Simulation summary

compound & space group & case & theory & remark & result & experimental value \\
\hline
TiVO$_{4}$ & I$\bar{4}$m2, #119 & - & DFT-PBEsol & - & density of states within about 0.2 eV of the Fermi energy 0.542 states/eV per atom; near-E$_{F}$ spin polarization 92.83 %; maximum spin magnetic moment on a single atom 0.958 Bohr magnetons & - \\
ordered Ga$_{0.75}$Al$_{0.25}$P & Amm2, #38 & In$_{\mathrm{Ga}}$ (site 2 of 2), 1/12 substitution & HSE06@PBE & - & computed largest eigenvalue gap in the neighborhood of the Fermi level 2.194 eV; computed E$_{gap}$ (HOMO-LUMO) 2.194 eV & - \\
pyrochlore AgSbO$_{3}$ & - & Mn$_{\mathrm{Ag}}$, 1/8 substitution & DFT-PBEsol & doubtful: the moment doesn't fit the electron count, so bands are partly filled on this k-mesh & cell spin magnetic moment 4.949 Bohr magnetons; maximum spin magnetic moment on a single atom 4.511 Bohr magnetons & - \\
PtNiSi$_{2}$ & Pmn2$_{1}$, #31 & Fe$_{\mathrm{Ni}}$, 1/8 substitution & DFT (LDA) & - & substitutional energy -0.26 eV & - \\
TiWTe8 & P422 & - & DFT-PBEsol & - & bulk modulus B$_{0}$ 41 GPa & - \\
TiSi & Fm-3m & (110) surface, 3.6 Å film & DFT-PBE & - & surface energy γ 1.81 J/m2 & - \\
Ti2NCl & P-3m1 & (10-10) surface, 5.3 Å film & DFT-PBEsol & doubtful & density of states within about 0.2 eV of the Fermi energy 0.449 states/eV per atom & - \\
Al$_{3}$PAs$_{2}$ (100) surface & I$\bar{4}$m2, #119 & 10.0 Å thick layer & PBEsol+D3(BJ) & - & conduction band minimum below the vacuum level 4.50 eV & - \\
InBi & - & (100)-cut slab, ~12 Å thick, outermost Bi replaced by As & DFT-PBEsol & - & electron work function 4.27 eV & - \\
rutile GeO2 & P42/mnm & - & AM05 & - & computed smallest direct gap 1.304 eV & band gap = 4.68 eV (rutile, 10 K, optical absorption) \\
Mg3CdF8 & Pm-3m & - & DFT-PBEsol & - & ρ$_{calc}$ 4.312 g/cc; average distance from each atom to its closest neighbor 2.177 Å; lattice parameter a 5.064 Å; average distance from Cd to its 8 nearest neighbors 2.272 Å; average distance from Mg to its 8 nearest neighbors 2.168 Å & - \\
wurtzite InP & - & - & DFT-PBE & doubtful: it includes the strain energy of another functional's geometry & heat of formation -0.23 eV atom⁻¹ & InP (F-43m): formation enthalpy = -88.7 kJ/mol (298 K) \\
ordered GaSb$_{0.25}$P$_{0.75}$ & P$\bar{4}$3m, #215 & - & DFT-PBEsol & - & VRH shear modulus G 45.20 GPa; Hill-averaged Young's modulus 112.5 GPa; ΔE$_{mix}$ vs. F$\bar{4}$3m GaSb and F$\bar{4}$3m GaP 60.42 meV atom⁻¹; VRH Poisson's ratio 0.245; Vickers hardness H$_{V}$ from an empirical formula 6.825 GPa; longitudinal acoustic velocity (polycrystalline average) 5.362 km s⁻¹ & - \\
CSi5 & C2/m & - & GFN1-xTB (tight binding) & - & computed band gap 0.00 eV & - \\
zinc-blende TiC (110) surface & F$\bar{4}$3m, #216 & 5.0 Å thick layer & DFT-PBEsol & - & surface energy γ 2.10 J/m2 & TiC (Fm-3m): mean surface energy = 1.19 J/m² (polycrystal) \\
AgTcO$_{4}$ (001) surface & I4$_{1}$/a, #88 & 11.1 Å thick layer & DFT (LDA) & - & conduction band minimum below the vacuum level 6.06 eV & - \\